Simulation summary

hybrid DFT (HSE06) predicts that interstitial Ag near the interface of amorphous Al2O3 on amorphous InGaZn4O7 (0.1 Å into the amorphous InGaZn4O7 from interface 1, bonded to 4 O at charge +3, bonded to 4 O + 1 Zn at charge +1) (remark: one site in one model; its depth differs with its charge) has a M_tot (spin) for charge state +3 of 0.00 μB, a closest-neighbor bond length of the Ag atom, to O, charge state +3 of 1.905 Å and a q_IAO(Ag), charge state +3 of 1.32 e.

LAK on r2SCAN geometries predicts that an O atom (neighbours Ga at 1.84 Å (which has 4 O), Ga at 1.88 Å (4 O), Ga at 1.98 Å (5 O), In at 2.53 Å (6 O); 2.4 Å from the defect) at an O vacancy (charge +2; the missing O was bonded to 1 In, 2 Ga and 1 Zn; nearest metals In at 2.1 Å, Zn at 2.3 Å, Ga at 2.4 Å, Ga at 2.4 Å and In at 2.8 Å) in amorphous In-Ga-Zn oxide (In:Ga:Zn = 1:3:2) (remark: such values missed their lab check; a learned potential made the glass) has a C_Q(¹⁷O) of 3.64 MHz and an asymmetry parameter η of the electric field gradient tensor of 0.31.

HSE06 ΔSCF gives a Si atom (bonded to 2 O at 1.64 to 1.66 Å, 1 C at 2.00 Å and 1 Si at 2.53 Å; 1.4 Å from the defect's centre; 1.3 Å into the amorphous SiO2 from the interface at the C face (000-1) of 4H-SiC) at an O vacancy (charge 0; 1.5 Å into the amorphous SiO2 from the interface at the C face (000-1) of 4H-SiC) in a stack of nitrided SiO2 on the polar faces of 4H-SiC (remark: atoms' shifts narrowly missed their lab check; one small model of the interface; the frozen core made Si's shifts 12% too large in test molecules; includes this model's interface dipole) a Si 2p XPS peak shift toward higher binding energy relative to the mean line inside defect-free 4H-SiC of 1.57 eV.

TASK predicts that H interstitial near the amorphous HfO2/amorphous Al2O3 interface (depth of 1.1 Å in amorphous Al2O3 from interface 1, 1 O neighbor(s) in charge state +1, 1 Al and 1 Hf neighbor(s) in charge state -1) (remark: one site in one model; its depth differs with its charge; the same calculation in HSE06 missed its lab check) has an effective U for charge state 0 of -3.79 eV.

hybrid DFT (HSE06) predicts that the O–O complex (O(i)–O(i)) in cubic yttrium(III) oxide (charge -1, spin 1/2, about C1 symmetry, nucleus: O with 1 O at 1.46 Å and 3 Y at 2.21 to 2.39 Å, part of the defect, 5.63 Å from the atom with the most spin) (remark: this charge is never the stable one) has an isotropic hyperfine interaction with the oxygen-17 nucleus of -0.03 MHz, an A_dip(¹⁷O) (A∥ = A_iso + 2A_dip) of -0.16 MHz, a ¹⁷O quadrupole coupling constant of -18.3 MHz, a ηQ of 0.04 and a Voronoi atomic spin population ρ of 0.000 electrons.

DFT (r2SCAN) predicts that an In atom (bonded to 5 O; 3.38 Å from the defect) at interstitial H (charge -1; as H on metal; nearest metals Zn at 1.7 Å, In at 1.9 Å, In at 2.7 Å, In at 3.3 Å and Ga at 3.3 Å) in amorphous In-Ga-Zn oxide (In:Ga:Zn = 5:1:3) (remark: such values missed their lab check, which had only other elements; a learned potential made the glass; usually not the lowest form at this charge) has a ¹¹⁵In NMR quadrupolar coupling parameter C_Q of -259 MHz and an asymmetry parameter η of the electric field gradient tensor of 0.48.

HISS predicts that interstitial hydrogen near the interface between GeO2 and Ge(001) (7.7 Å into Ge, measured from interface 2, 2 Ge bonds (q = +1), 1 Ge bonds (q = -1)) (remark: one site in one model; shallow levels aren't counted; its depth differs with its charge) has an energetically favored charge state with EF at the VBM of germanium of 1 e and a stable charge state with the Fermi level at the conduction band minimum of Ge of -1 e.

HSE06 on r2SCAN geometries gives an O atom (bonded to 1 In, 1 Ga and 1 Zn; 3.71 Å from the defect) at an O vacancy holding one H (charge +1; as H on metal; the missing O was bonded to 2 Ga and 1 Zn; nearest metals Ga at 1.8 Å, Zn at 2.2 Å, Ga at 2.9 Å, Zn at 3.1 Å and Zn at 3.2 Å) in amorphous indium gallium zinc oxide with an atomic ratio of In:Ga:Zn = 1:1:2 (remark: such values missed their lab check; a learned potential made the glass; includes a lasting rearrangement of the glass) a C_Q(¹⁷O) of 4.13 MHz.

optB88-vdW//rev-vdW-DF2 predicts that the reaction NH* + O* → OH* + N* on Si-terminated CoSi2(111) precovered with 9.9 N per nm² (in-plane cell area 1.12 nm²) (remark: the same calculation in rev-vdW-DF2 missed its lab check on clean surfaces' barriers; the surface itself rearranges; the program warned about an electronic state; the layer rearranges into a higher form than its reference, and a lower one may exist; may include a further rebuilding of the surface) has a ΔEa,app (covered − clean), with gas-phase reference states of -2.35 eV.

DFT (r2SCAN) gives F interstitial in a stack of monoclinic HfO2(010) between two TiN(001) electrodes with 3.7 more O per nm² (at a depth of 2.3 Å into the electrode from interface 1, 9.4×10¹³ cm⁻²) (remark: one site in one model; the defect moves or rebonds away from this site; not checked against measurements) a formation energy with EF at the electrode Fermi level, relative to F2 molecules of 1.29 eV.

DFT (r2SCAN) gives fcc Rh symmetric tilt Σ5 (310)/[001] GB with Nb solute (solute on the most highly compressed Rh site, 0.91 nm² of boundary per solute atom) (remark: this method missed its lab check) a segregation energy relative to a substitutional site in bulk Rh (negative = favorable segregation) of -0.23 eV.

r2SCAN+rVV10//rev-vdW-DF2 predicts that H2O2(ads) → 2 OH(ads) on Ir(111) with 9.7 preadsorbed O atoms per nm² (in-plane cell area 1.03 nm²) (remark: the same calculation in rev-vdW-DF2 missed its lab check on clean surfaces' barriers; a structure isn't fully relaxed; the layer rearranges into a higher form than its reference, and a lower one may exist; the search may have missed a lower arrangement of the layer) has a ΔEa,app (covered − clean), with gas-phase reference states of 0.39 eV.

HSE06 on r2SCAN geometries gives a hydroxyl's H at interstitial H (charge +1) in amorphous indium gallium zinc oxide with an atomic ratio of In:Ga:Zn = 2:3:1 (remark: such values missed their lab check, which had only other elements; a learned potential made the glass; some sites aren't minima in HSE06; some sites include a lasting rearrangement of the glass) an average absolute quadrupolar coupling constant C_Q of H-2, 6 sites with its O bonded to 3 In of 0.238 MHz, an unsigned quadrupolar coupling C_Q of the ²H nucleus, average of the 9 sites where its oxygen atom has bonds to 1 In and 1 Ga of 0.234 MHz, an unsigned quadrupolar coupling C_Q of the ²H nucleus, average of the 3 sites where its oxygen atom has bonds to 1 In and 2 Ga of 0.218 MHz and a size of the quadrupole coupling C_Q of ²H (mean over the 4 sites where its O is bonded to 1 In, 1 Ga and 1 Zn) of 0.238 MHz.

Experiment gives PtAl2 (Fm-3m) a formation enthalpy of -252 kJ/mol, or -0.8706 eV/atom (quoted from the de Boer and Pretorius compilations). PBEsol on r2SCAN geometries predicts that platinum dialuminide (Fm-3m, no. 225) has a ΔHf of -0.9 eV per atom.

DFT (r2SCAN) predicts that an O atom (neighbours Ga at 1.85 Å (which has 4 O), Zn at 2.00 Å (5 O), In at 2.24 Å (5 O); 2.35 Å from the defect) at an O vacancy with one H 4.0 Å away (charge 0; as H on metal; the missing O was bonded to 3 In and 1 Ga; the metals nearest to the vacant site are In at 1.8 Å, In at 1.9 Å, In at 2.5 Å, In at 3.3 Å and In at 3.4 Å) in amorphous indium gallium zinc oxide with an atomic ratio of In:Ga:Zn = 4:1:1 (remark: not checked against measurements; a learned potential made the glass; it may ionize in a larger cell; this form is never the stable one in HSE06) has an isotropic ¹⁷O hyperfine constant a_iso of -59.2 MHz, a principal value of A(¹⁷O) with the smallest magnitude of -47.5 MHz, a ¹⁷O hyperfine tensor eigenvalue of second-largest magnitude of -47.7 MHz and a ¹⁷O hyperfine tensor eigenvalue of greatest magnitude of -82.4 MHz.

PBEsol ΔSCF on r2SCAN+rVV10 geometries gives a C atom (in C8H25HfN4; bonded to 3 H and N; one of 8 alike) of reacted Hf(NMe2)4 (split into C6H18HfN3 (on O) and C2H7N (with H from the slab, with no bond to the surface)) on AlN(10-10), with one OH on each top Al and one H on each top N (coverage 1.08 per nm²) (remark: not checked against measurements; the surface is metastable, as it has a lower form; other products may be lower) a C 1s core-level shift (CLS) vs. C bonded to 3 H and N in gas-phase TDMAH, averaged over 8 such atoms of -1.05 eV.

hybrid DFT (HSE06) predicts that the O–vacancy complex (O(N)–V(B)) in hexagonal boron nitride (at the measured lattice, charge -1, spin 1/2, about C2v symmetry, nucleus: B with 3 N at 1.39 to 1.47 Å, 1.39 Å from the atom with the most spin, mean of 2 alike) (remark: in a test radical the isotropic part was over 25% off the all-electron value) has an A(¹¹B) principal value (smallest in magnitude) of -1.75 MHz, an intermediate-magnitude principal value of the ¹¹B hyperfine tensor of -9.83 MHz, a ¹¹B hyperfine tensor eigenvalue of largest magnitude of -13.6 MHz and a part of the ¹¹B hyperfine constant a_iso due to core-electron spin polarization of 1.69 MHz.

DD-PBE0 on HSE06 geometries predicts that Li on Ga's site next to Sc on Ga's site in wurtzite GaN (P63mc) (charge -1, spin 1/2, about C1 symmetry, nucleus: Ga with 4 N at 1.94 to 1.95 Å, 3.51 Å from the atom with the most spin) has a nuclear quadrupole coupling constant (NQCC) of gallium-69 of 1.55 MHz and a Voronoi atomic spin population ρ of -0.002 electrons.

HISS predicts that As on Si's site next to interstitial F in diamond cubic Si (Fd-3m) (net spin 0 μB at charge +2 and 1 μB at charge +1) (remark: one charge is never the lowest (negative U); the pair isn't bound at some charges; such values missed their lab check) has a reorganisation energy λ for q = +2, starting at the q = +1 equilibrium geometry of 0.29 eV, a mean number of phonons emitted (Huang–Rhys factor) on relaxing in charge state +2 from the charge +1 geometry of 9.5, an effective phonon energy ħΩ in charge state +2, along the +2/+1 configuration coordinate of 30 meV, a reorganisation energy λ for q = +1, starting at the q = +2 equilibrium geometry of 0.14 eV, a mean number of phonons emitted (Huang–Rhys factor) on relaxing in charge state +1 from the charge +2 geometry of 7.1 and an effective phonon energy ħΩ in charge state +1, along the +2/+1 configuration coordinate of 19 meV.

DFT (LDA) gives monoclinic ZrO2, space group P21/c, doped with erbium (6.25% of cation sites) and containing 1.56% compensating oxygen vacancies (epitaxially strained to the (001) plane of the polar phase at 0% biaxial strain, in its own lowest-energy orientation, single Zr30Er2O63 SQS) (remark: not checked against measurements) a film energy relative to the polar orthorhombic phase (Pca2_1) film of -23.9 meV per formula unit.

DFT (r2SCAN) gives vacancy-assisted Bi migration in iridium(IV) oxide (P4_2/mnm, no. 136) (substituting for Ir, as a complex with a vacant Ir site) (remark: not checked against measurements; activation energies built on it missed their lab check) an energy barrier for migration parallel to [001] of 5.09 eV, an upper bound on the 3D migration barrier of 5.18 eV and a peak energy of the highest impurity–vacancy exchange step, measured from the most strongly bound impurity–vacancy pair of 3.14 eV.

HSE06 on r2SCAN geometries gives a Zn atom (bonded to 4 O; 3.54 Å from the defect) at an O vacancy (charge +2; the missing O was bonded to 2 Ga and 2 Zn; nearest metals Ga at 2.1 Å, Zn at 2.2 Å, Zn at 2.4 Å, Ga at 2.4 Å and Zn at 3.2 Å) in amorphous In-Ga-Zn oxide (In:Ga:Zn = 2:1:3) (remark: such values missed their lab check; a learned potential made the glass) a ⁶⁷Zn C_Q of -28.0 MHz.

CCSD(T)//ωB97X-D3(BJ) gives the gas-phase dissociative ionization e⁻ + SbCl3(OMe2) → SbCl2(OMe2)⁺ + Cl + 2 e⁻ (remark: not checked against measurements) a thermochemical threshold Eth(0 K) of 10.05 eV.

HSE06 ΔSCF on r2SCAN+rVV10 geometries predicts that a surface Hf atom (bonded to 5 O and N, and to Cl of the adsorbate; 1.2 Å below the adsorbate-free surface's top heavy atom) beside reacted HCl (split into Cl (on Hf) and H (on O)) on aminated (001) surface of monoclinic HfO2 with 3.8 bridging NH2 and 3.8 bridging OH groups per nm² (at a coverage of 0.95/nm²) (remark: its lab check passed, but had no case like this; the surface is metastable, as it has a lower form; other products may be lower; less sure for a transition metal in a compound) has a hafnium 4f7/2 core-electron binding energy shift (ΔCEBE) from the same level in the substrate of 0.20 eV.

r2SCAN on r2SCAN+rVV10 geometries predicts that a Cl atom (bonded to 3 Cu of the surface; one of 2 alike) of the adsorbed product of the step SiH2Cl* → SiH2* + Cl* (earlier: SiH2Cl2 dissociates at its bond to Cl) on adsorbate-free Cu(111) (at a coverage of 1.14/nm²) (remark: the product may have lower forms) has a ground-state QTAIM charge of Cl of -0.55 e, a Bader atomic charge q(Cl) in the core-hole final state, hole charge counted of -0.03 e, an increase in the adsorbate's Bader electron population with the core hole (an overestimate of the charge transfer) of 0.58 and a range (max − min) of Cl 2p3/2 shifts over like atoms in the initial-state approximation of 0.06 eV.

DFT (r2SCAN) predicts that indium metal (I4/mmm, no. 139) (body-centred tetragonal structure, in shear on (011) along [100], other stresses relaxed) (remark: in r2SCAN the structure is unstable, or nearly so, even before it's strained; past the peak, where the crystal may have given way) has a change in volume when sheared to 7.9% strain of 0.5 %.

DFT (r2SCAN) predicts that vanadium trialuminide (I4/mmm, no. 139) (D0₂₂, uniaxial tension along [110], other stresses relaxed) (remark: not checked against measurements) has an engineering strain corresponding to the ideal tensile strength of 17.5 %.

HISS predicts that the Ta–H complex (Ta(Hf)–H(i)) in hafnium zirconate (Pc, no. 7) (total magnetization (μB): 1 for q = +1, 0 for q = 0, metastable minimum for q = +1) (remark: one charge is never the lowest (negative U); a lower electronic state was found; one vibration describes it poorly; the host also self-traps holes; such barriers missed their lab check, and real ones can be far lower) has a height of the crossing point above the initial-state minimum in the configuration coordinate diagram, hole capture at q = 0 of 0.32 eV and a Marcus-theory energy barrier to hole capture, initial charge 0 of 0.05 eV.

PBEsol on HSE06 geometries gives the N–Zn complex (N(O)–Zn(In)) in bixbyite indium sesquioxide (charge -1, spin 1/2, on the In site with 6 O at a mean 2.19 Å, about C1 symmetry, nucleus: Zn with 5 O at 2.01 to 2.22 Å, part of the defect, 2.63 Å from the atom with the most spin) a Voronoi atomic spin population ρ of 0.023 electrons.

PBEsol ΔSCF on HSE06 geometries gives an N atom (bonded to 2 Si at 1.63 to 1.65 Å with an angle of 133°; 2.9 Å from the defect's centre; 0.3 Å into the amorphous Si3N4 from the interface) at interstitial H (charge +1; 2.2 Å into the Si from the interface) in a stack of Si3N4 film on the Si(001) substrate (remark: atoms' shifts narrowly missed their lab check; one small model of the interface) a N 1s binding energy shift relative to the average inside the defect-free amorphous Si3N4 of -1.40 eV, a ΔE_init(N 1s) relative to the mean binding energy inside defect-free a-Si3N4 of -0.64 eV and a N 1s CLS, screening part (ref. mean line inside defect-free a-Si3N4) of -0.76 eV.

HSE06 on r2SCAN geometries gives an O atom (bonded to 3 In; 3.83 Å from the defect) at interstitial H (charge -1; as a hydroxyl; nearest metals Ga at 2.7 Å, Zn at 2.7 Å, In at 2.8 Å, In at 3.0 Å and In at 3.2 Å) in amorphous indium gallium zinc oxide with an atomic ratio of In:Ga:Zn = 10:1:1 (remark: such values missed their lab check; a learned potential made the glass; it may ionize in a larger cell; metals trap two of the electrons, and in HSE06 such forms are almost never as stable as charge +1; includes a lasting rearrangement of the glass; the sign means little, as η is near 1) a C_Q(¹⁷O) of 5.11 MHz.

ωB97M-V//ωB97X-D3(BJ) predicts that the reactant complex of the gas-phase ligand exchange IrHF5 + AlH3 → IrH2F4 + AlH2F (quartet) (remark: not checked against measurements; strong spin-orbit coupling is left out) has an enthalpy relative to the separated reactants at 298 K of -305.2 kJ/mol.